ordered Mg0.5Hg0.25Zn0.25S (P3m1) (at 4 GPa) was studied in DFT (PBEsol), where its lowest zone-center optical phonon frequency (negative if imaginary) equals 21.49 cm^-1.

Within HSE06 hybrid DFT, ordered Cs0.5Rb0.5NaSe (P4mm) is found to have a theoretical band gap of 2.91 eV.

Within r2SCAN0, Al3PAs2 (Imm2) is found to have a theoretical lowest direct band-gap energy E_dir of 3.182 eV.

YScAu2Ge2 (P3m1) (+0.8% biaxial strain in the (0001) plane) was studied in DFT (PBEsol) (remark: doubtful: the average over energy may be far from the value at the Fermi level itself, and can even change the other way), where its density of states N(E) averaged over approximately EF ± 0.2 eV equals 0.267 states/eV per atom.

NaAgHgSiSeTe3 (P1) was studied in PET-OMat-S (machine-learned potential), where its Debye temperature derived from elastic moduli equals 113.5 K.

BePbSn2Te4 (P2/m) was studied in PET-OMAD-S (machine-learned potential), where its Hill-averaged shear modulus GH equals 20.33 GPa, its Hill-averaged Young's modulus equals 53.39 GPa, its ν (Hill average) equals 0.313, its polycrystalline longitudinal elastic wave velocity vl equals 3.252 km s⁻¹, its polycrystalline transverse sound velocity equals 1.697 km s⁻¹ and its Debye temperature derived from elastic moduli equals 185.4 K.

Within DFT (PBEsol), Nb3C2 (P4/mbm) is found to have a bulk modulus B0 of 278 GPa.

Within r2SCAN meta-GGA, Ba3InO (Pm-3m) (remark: without LO-TO splitting) is found to have a highest optical phonon frequency at Γ of 154 cm^-1.

Sr3FeO (Pm-3m) was studied in DFT (PBEsol), where its lattice parameter a equals 5.048 Å, its ρ equals 4.320 g/cc, its mean NN distance equals 2.733 Å and its mean separation ⟨d⟩ between iron and its 12 closest neighbors equals 3.570 Å.

ordered In0.5Al0.5N (Pmn2_1) was studied in r2SCAN+D3(BJ)+SOC, where its average volume per atom equals 12.6 Å³/atom.

CsTlO2 (R-3m) (-2.25% biaxial strain in the (0001) plane, other dimensions held) was studied in DFT (PBEsol), where its strain energy per atom equals 12.90 meV/atom and its average in-plane normal stress (+ tensile, − compressive) equals -5.070 GPa.

Within DFT-LDA, Cu3AsSe4 (P-43m) is found to have an average volume per atom of 20.7 Å³/atom.

Experiment gives BaZrO3 (cubic perovskite, Pm-3m) a highest zone-centre phonon of 520 cm⁻¹ (ceramic, IR spectroscopy). BaZrO3 (R-3c) was studied in DFT (PBEsol) (remark: without LO-TO splitting), where its highest optical phonon frequency at Γ equals 790 cm^-1.

SrCu2Te2 (I4/mmm) was studied in PET-MAD-S 1.6+D3(BJ) (machine-learned potential) (remark: without LO-TO splitting), where its highest optical phonon frequency at Γ equals 150 cm^-1.

Within DFT (PBEsol), TiTaMnNi (F-43m) is found to have a density of states N(E) averaged over approximately EF ± 0.2 eV of 1.086 states/eV per atom and a mean Fermi speed of 2.884 10⁵ m/s.

Within DFT (PBEsol), CuBSSe (I2_12_12_1) is found to have an E_form of -0.27 eV/atom.

Within rev-vdW-DF2, La4Sb3As (Pm-3m) (remark: doubtful: it includes the strain energy of another functional's geometry) is found to have an E_form of -1.32 eV/atom.

TlInSeCl6 (I-4) (-2.4% uniaxial strain along [001]) was studied in r2SCAN meta-GGA, where its average ε∞ equals 4.549 and its long-wavelength index of refraction (isotropic average) equals 2.133.

Within PBEsol+SOC, Rb2MnI5Br (I4mm) is found to have a density of states N(E) averaged over approximately EF ± 0.2 eV of 0.309 states/eV per atom, a maximum site-projected spin moment of 3.333 Bohr magnetons and a largest single-atom μ_orb (magnitude) of 0.099 Bohr magnetons.

Within DFT-LDA, WMo2 (Cmme) is found to have an average volume per atom of 15.2 Å³/atom.

Within rVV10, ordered HfS0.5SeTe0.5 (P3m1) (-0.75% uniaxial strain along [11-20]) is found to have a lowest zone-center optical phonon frequency (negative if imaginary) of 20.72 cm^-1.

Within DFT-LDA, K2TeBr4I2 (I4/mmm) is found to have an average volume per atom of 34.3 Å³/atom.

Within DFT-LDA, ZnSiS3 (R-3) (remark: doubtful: it relaxed to a cell whose proportions differ from the given one's by over 8%; without LO-TO splitting) is found to have a highest optical phonon frequency at Γ of 468 cm^-1.

Within LDA+SOC, GaBr2I (P-1) (at 2 GPa) is found to have a theoretical lowest direct band-gap energy E_dir of 2.229 eV.

CaAg2SiSTe3 (Cm) was studied in BEEF-vdW, where its E_form equals -0.52 eV/atom.

CaIrSn (P4/nmm) was studied in TASK, where its density of states N(E) averaged over approximately EF ± 0.2 eV equals 0.415 states/eV per atom.

FrCdCl3 (Pm-3m) was studied in HSE06 hybrid DFT, where its E_form equals -1.60 eV/atom.

Cu4Hg2SiGeS8 (Pm) was studied in DFT (PBEsol), where its reciprocal of the direction-averaged inverse hole effective mass equals 0.282 m_0, its Hill-averaged shear modulus GH equals 29.86 GPa, its Hill-averaged Young's modulus equals 79.81 GPa, its ν (Hill average) equals 0.336 and its polycrystalline longitudinal elastic wave velocity vl equals 4.689 km s⁻¹.

Within DFT (PBEsol), Ba2LuAsO6 (Fm-3m) (remark: doubtful) is found to have a reciprocal of the direction-averaged inverse hole effective mass of 1.638 m_0.

Within r2SCAN meta-GGA, Ag2P2O7 (C2/m) is found to have an average volume per atom of 12.7 Å³/atom.

Within r2SCAN meta-GGA, Ti3Ta2NbW3Al3 (Imm2) (remark: doubtful: differences from other cells or methods may come from unequal k-meshes, smearings or other settings) is found to have a highest Gamma-point phonon wavenumber of the calculated cell of 346.0 cm^-1.

Ni3InAl2 (P4/mmm) was studied in optB88-vdW, where its average volume per atom equals 13.2 Å³/atom.